Simulation summary

NaGe5 (P-42_1m) (+2% uniaxial strain parallel to [110]) was studied in DFT (LDA), where its volume equals 20.3 Å³/atom.
Within DFT-PBEsol, NaInI2O6 (Pc) (remark: doubtful: the cell's symmetry or starting geometry may have kept it from a lower structure) is found to have a volume of 21.5 Å³/atom.
L11 NiCu (-1.6% uniaxial strain parallel to [1-100]) was studied in DFT-PBEsol, where its volume equals 10.6 Å³/atom.
Within PBE+D3(BJ), BiNbC2 (P63mc) is found to have a volume of 18.3 Å³/atom.
Within DFT (LDA), SrMgS2 (P4/mmm) is found to have a volume of 22.3 Å³/atom.
Experimentally, ScN (Fm-3m) has a volume of 10.94 Å³/atom (diffraction). rock-salt ScN (Fm-3m) was studied in DFT (LDA), where its volume equals 10.9 Å³/atom.
Experimentally, AlBO3 (R-3c) has a volume of 7.91 Å³/atom (diffraction). Within DFT-r2SCAN, calcite-type AlBO3 is found to have a volume of 7.9 Å³/atom.
HfVSe4 (Cmmm) was studied in PET-OMat-S (machine-learned potential), where its volume equals 23.8 Å³/atom.
Within DFT (LDA), Ga2Al3P3As2 (Cm) is found to have a volume of 20.8 Å³/atom.
Within DFT-PBEsol, V2Ir3Cu3 (P-4m2) (at 10 GPa) is found to have a volume of 12.4 Å³/atom.
Within PBE+U, K2CrF5 (C2/m) is found to have a volume of 15.9 Å³/atom.
K2SiBrI5 (I4mm) was studied in DFT-PBEsol, where its volume equals 36.7 Å³/atom.